compound; symmetry; system; functional; remark; result; measured
Cd2SeTe; R3m; biaxially strained by -2.4% in the (0001) plane; GGA-PBEsol; -; direction-averaged in-plane stress σip (positive for tension) -1.917 GPa; -
thallium(I) oxide (Tl2O); -; sheet; r²SCAN; -; E_vac − E_VBM 5.0 eV; -
MgCd3Se4; Amm2; -1.5% uniaxial strain along [100]; revPBE; -; calculated lowest direct bandgap 0.902 eV; -
CoCu; P-6m2; -; WC; -; magnetic moment 0.8 μB per atom; -
TiMoN2; P-3m1; -; revPBE; without LO-TO splitting; highest phonon wavenumber at q = 0 (without LO–TO splitting) 581 1/cm; -
NaCl-type cesium iodide; -; -; GGA-PBEsol; -; mean atomic volume 56 Å^3/atom; CsI (Pm-3m): volume 47.62 Å³/atom (diffraction)
ScNbN2O; Cmmm; +1% uniaxial strain along [010]; GGA-PBE; -; static dielectric constant 32; -
CdZnS2; P3m1; -; WC; -; calculated energy band gap 1.3 eV; -
TiSi2O6; C2; +1.5% biaxial strain in the (001) plane; GGA-PBE; -; "lattice constant a 9.622 Å; b lattice parameter 5.135 Å; c 5.740 Å; ρ_calc 2.343 g cm⁻³; nearest-neighbor distance averaged over all atoms 1.654 Å; minimum first-shell distance around O 1.631 Å"; -
Hf2NbGeO8; C2/m; -; GGA-PBEsol; -; "ρ_calc 8.787 g cm⁻³; nearest-neighbor distance averaged over all atoms 2.110 Å; lattice constant a 11.67 Å; b lattice parameter 3.518 Å; c 6.074 Å; β (conventional cell) 99.58 deg"; -
Pt4NiAl3; P3m1; -; GGA-PBEsol; -; "ρ_calc 13.42 g cm⁻³; nearest-neighbor distance averaged over all atoms 2.525 Å; lattice constant a 2.854 Å; c 16.15 Å; mean bond length between the Ni site and its 12 nearest neighbours 2.700 Å"; -
Ta4WNbC6; P3m1; -; GGA-PBE; -; ΔEf -0.5 eV per atom; -
2H-MoTe2; P63/mmc; -1% uniaxial strain along [11-20]; vdW-DF-cx; -; mean atomic volume 25 Å^3/atom; unstrained MoTe2 (P63/mmc): volume 24.96 Å³/atom (diffraction)
Sn2GeSiO8; Cmm2; -; MACE-MPA-0 (machine-learned potential); without LO-TO splitting; highest phonon wavenumber at q = 0 (without LO–TO splitting) 800 1/cm; -
In4PAs3; I-42m; -; PET-OMAD-S (machine-learned potential); without LO-TO splitting; highest phonon wavenumber at q = 0 (without LO–TO splitting) 304 1/cm; -
zinc selenide (ZnSe); -; sheet; GGA-PBE; -; electron affinity χ 4.8 eV; -
Sn3GeS8; P2/m; -; LDA; -; calculated lowest direct bandgap 0.762 eV; -
diamond cubic silicon; Fd-3m; -; PET-MAD-S 1.6 (machine-learned potential); -; mean atomic volume 20 Å^3/atom; volume 20.02 Å³/atom (298 K, diffraction)
Ge4SSeTe2; C2/m; -; revPBE; doubtful: it includes the strain energy of another functional's geometry; ΔEf -0.1 eV per atom; -
Pt6GeSi2; P-6; -; PET-OMat-S (machine-learned potential); -; ΔEf -0.5 eV per atom; -
CaPbZr2O6; Amm2; -; GGA-PBEsol; -; "hole conductivity effective mass (directional harmonic mean) 0.704 m_0; energy difference ΔE with respect to the P4/mmm phase -77.08 meV per atom"; -
CdHgZnTe3; Imm2; -; SevenNet-l3i5 (machine-learned potential); without LO-TO splitting; highest phonon wavenumber at q = 0 (without LO–TO splitting) 164 1/cm; -
2H-gallium phosphide; -; -; GGA-PBE; doubtful; static dielectric constant 13; GaP (zincblende, F-43m): static permittivity 11.1 (300 K)
GaAlNAs; Pmc2_1; -; GGA-PBEsol; -; "ρ_calc 4.813 g cm⁻³; nearest-neighbor distance averaged over all atoms 2.068 Å"; -
BiNb2SbS4; P-3m1; on the lattice of BiNb2AsS4; revPBE; doubtful; density of electronic states g(E) within roughly 0.2 eV on either side of the Fermi level 0.211 states/eV per atom; -
AgCu7O4; P2/m; -; GGA-PBEsol; -; mean atomic volume 13 Å^3/atom; -
Mo4SeS7; Cm; biaxially strained by +2.25% in the (001) plane; r²SCAN; -; calculated energy band gap 0.9 eV; -
Ba3ICl5; -; sheet; GGA-PBEsol; doubtful; electron affinity χ 2.2 eV; -
NaCoTi3O8; Cm; -; PBE+U; -; largest on-site spin moment 2.990 Bohr magnetons; -
fcc titanium; -; -; r²SCAN; -; "density of electronic states g(E) within roughly 0.2 eV on either side of the Fermi level 1.559 states/eV per atom; average electron speed at the Fermi level 3.495 10⁵ m/s"; -
ilmenite-type MnNiO3; -; uniaxial [1-100] strain of +1.5%; r²SCAN; not the ground state; magnetic moment 1.0 μB per atom; unstrained MnNiO3 (R-3): saturation moment per atom 0.152 μB (0 K)
copper(I) tetrabromoaluminate (CuAlBr4); Cmmm; -; PBE+D3(BJ); doubtful; hole conductivity effective mass (directional harmonic mean) 1.232 m_0; -